At the GW (G₀W₀@PBE) level, TiO2 (space group P42/nmc) (on the lattice of ZrO2) shows a calculated energy gap of 2.85 eV. Measurements on unstrained TiO2 (anatase, I41/amd) find a band gap of 3.2 eV (bulk). According to PBE0@PBE, ordered Hg0.25Zn0.75Se0.5Te0.5 (space group Pmm2) (ε_[100] = +1.5%, uniaxial) has a calculated energy gap of 1.97 eV. According to HSE06@PBE, rutile GeO2 (at 12 gigapascals) has a calculated energy gap of 4.39 eV. When GeO2 (rutile, P42/mnm) at ambient pressure is measured, the band gap is 4.68 eV (10 K, optical absorption). According to GW (G₀W₀@PBE), AlN (space group P6_3/mmc) (uniaxially strained by +1.5% along [11-20], zero transverse strain) has a calculated energy gap of 6.27 eV. In experiments on unstrained AlN (phase not stated), the band gap is 6.2 eV (extrapolated to 0 K, Varshni fit).